According to HSEsol, Os$_{2}$SSb$_{2}$Te in P-1, no. 2 (uniaxially strained by -3.6% along [010]) has a theoretical minimum direct band gap of 1.334 eV.
According to DSH, AlIn$_{3}$N$_{5}$Sc in Imm2, no. 44 ((001) in-plane biaxial strain of +3%, no out-of-plane cell relaxation) has a theoretical minimum direct band gap of 1.585 eV.
At the mBJ level, MgZnNa4Si2Se8 in Amm2 (at 1 GPa) shows a theoretical minimum direct band gap of 2.710 eV.
Experimentally, unstrained AgInSe2 (chalcopyrite, I-42d) has a band gap of 1.23 eV (200 K, optical absorption). According to B1WC, chalcopyrite AgInSe2 in I-42d (+2.4% uniaxial strain along [001], other dimensions held) has a theoretical minimum direct band gap of 0.845 eV and an optical transition energy (median) of 4.811 eV.